Calculated properties

At the PET-OMat-S (machine-learned potential) level, Pt2Co2SiTi3 (Pm) shows a minimum optical phonon frequency ω_min at the Γ point (imaginary modes negative) of 51.48 1/cm.
According to PET-MAD-S 1.6+D3(BJ) (machine-learned potential), Sr2HgMoO6 (Fm-3m) (at 7.5 GPa) has an average volume per atom of 14 Å3/atom.
At the DFT-r2SCAN level, Ti2NbVSi4 (Pmmm) (remark: doubtful: it includes the strain energy of another functional's geometry) shows an enthalpy of formation of -0.4 eV per atom.
According to DFT-PBEsol, LaAlZrO5 (Amm2) (at 6 GPa) has a computed direct gap E_g,dir of 3.479 eV.
At the WC level, rocksalt thallium iodide (+1% biaxial strain in the (001) plane, other dimensions held) shows a computed direct gap E_g,dir of 2.170 eV. As measured, unstrained TlI (Cmcm) has a band gap of 2.87 eV (single crystal, 2 K, polarised reflectance).
At the LAK level, murashkoite (iron monophosphide) (remark: doubtful) shows an electronic density of states near the Fermi level (within about 0.2 eV) of 0.079 states/eV per atom.
At the DFT-PBE level, YLuO3 (P3m1) shows a computed band gap of 4.0 eV.
According to PBE+U, CaMn3Si4O12 (Im-3) has an a of 7.128 Å.
According to SevenNet-l3i5 (machine-learned potential), FeNi3Si4 (R3) has an average volume per atom of 11 Å3/atom.
According to GFN1-xTB (tight binding), Ga5BAs6 (P3m1) has an incompressibility of 66 GPa.
At the LAK level, BiYAl2O6 (I-42m) (at 4 GPa) (remark: doubtful) shows a hole conductivity effective mass (directional harmonic mean) of 1.330 m0.
At the PET-OMat-S (machine-learned potential) level, CrTaO4 (chromium tantalate) (Cmmm) shows a G_H of 94.02 GPa, a Young's modulus (Voigt–Reuss–Hill average) of 244.5 GPa, a Poisson's ratio (Voigt–Reuss–Hill average) of 0.300, a longitudinal wave velocity of the polycrystalline aggregate of 6.724 km s⁻¹, a transverse sound velocity v_t of the polycrystalline aggregate of 3.594 km s⁻¹ and a Debye temperature from elastic constants of 532.7 K. In the lab, CrTaO4 (alloy, P42/mnm) shows a shear modulus of 107 GPa and a Young's modulus of 268 GPa.
According to PET-OMAD-S (machine-learned potential), SiGe2P4 (P21/m) has a minimum optical phonon frequency ω_min at the Γ point (imaginary modes negative) of -111.5 1/cm.
At the DFT-PBE level, a 2D form of Bi2STe2 (remark: doubtful) shows a VBM depth below vacuum of 6.2 eV.
According to DFT-PBEsol, CoAl (cobalt aluminide) (R-3m) (spins alternating (0001) planes) has an a of 2.680 Å, a c of 11.53 Å, a calculated density of 5.970 g/cm3 and a mean nearest-neighbor separation of 2.467 Å. Experiment gives CoAl (B2, Pm-3m) a density of 6.14 g/cm³ (from lattice parameters).
At the PET-MAD-S 1.6 (machine-learned potential) level, Ni6SbTe2 (I4mm) (-1% biaxial strain in the (110) plane) shows an average volume per atom of 15 Å3/atom.
According to PBE0@PBE, KLiTa2O6 (C2) (+2% biaxial strain in the (010) plane) has a computed band gap of 6.8 eV.
According to DFT-PBEsol, TiCo6Ge6 (P6/mmm) (-1% biaxial strain in the (11-20) plane) has an average volume per atom of 12 Å3/atom.
According to DFT-PBE, Mg4Sb2O9 (P-3c1) has an average volume per atom of 11 Å3/atom.
At the DFT-PBE level, Ti2AlC MAX phase (P63/mmc) (at 6 GPa) shows an a of 3.027 Å, a c of 13.54 Å, a calculated density of 4.163 g/cm3, a mean nearest-neighbor separation of 2.277 Å, a minimum distance from Al to its nearest neighbors of 2.841 Å and a distance from Al to its farthest first-shell neighbor of 3.027 Å. In experiments on Ti2AlC (211 MAX phase, P63/mmc) at ambient pressure, the density is 4.1 g/cm³. In experiments on Ti2AlC (Cr2AlC type, P63/mmc) at ambient pressure, a = 3.04 Å.
According to MACE-MPA-0 (machine-learned potential), Hf3GeO8 (P-4m2) has an average volume per atom of 11 Å3/atom.
At the DFT-PBEsol level, orthorhombic perovskite lanthanum gallate shows an average volume per atom of 12 Å3/atom. When it is measured, the volume is 11.74 Å³/atom (diffraction).
According to DFT-HSE06, Sc2ZrHfO7 (Cmc21) has a computed direct gap E_g,dir of 4.848 eV.
At the WC level, LaYAl2O6 (I-42m) shows a computed direct gap E_g,dir of 3.619 eV.
At the DFT-PBEsol level, Sc2InGaO6 (R3) (-1.2% uniaxial strain along [11-20]) shows a computed direct gap E_g,dir of 3.418 eV.
At the PET-OMat-S (machine-learned potential) level, In5P4Sb (R3m) (-2% biaxial strain in the (11-20) plane) shows a strain energy of 7.066 meV/atom and an average of the two in-plane principal stresses (tension taken as positive) of -2.057 GPa.
According to DFT-PBEsol, Ga5P3As2 (I-4m2) (remark: doubtful: it includes the strain energy of another functional's geometry) has an enthalpy of formation of -0.4 eV per atom.
According to SevenNet-0 (machine-learned potential), ScInN2 (P4/mmm) has a G_H of 91.71 GPa, a Young's modulus (Voigt–Reuss–Hill average) of 236.1 GPa, a C11 of 314.2 GPa, a C12 of 94.51 GPa, a C13 of 136.7 GPa and a C33 of 299.1 GPa.
At the PBE+D3 level, BiAlO3 (R-3c) shows a computed direct gap E_g,dir of 2.555 eV.
According to rigid-ion Morse (force field), BaTiO3 (Amm2) (+3.6% biaxial strain in the (001) plane, other dimensions held) (remark: doubtful) has a strain energy of 37.29 meV/atom and an average of the two in-plane principal stresses (tension taken as positive) of 11.88 GPa.
At the optB86b-vdW level, SnGe (C2/m) shows a total DOS at the Fermi energy of 0.503 states/eV per atom.
At the DFT-PBEsol level, Ti3W3C5 (Cm) (+1.6% biaxial strain in the (001) plane) shows an electronic density of states near the Fermi level (within about 0.4 eV) of 0.368 states/eV per atom, a strain energy of 8.766 meV/atom and an average of the two in-plane principal stresses (tension taken as positive) of 7.911 GPa.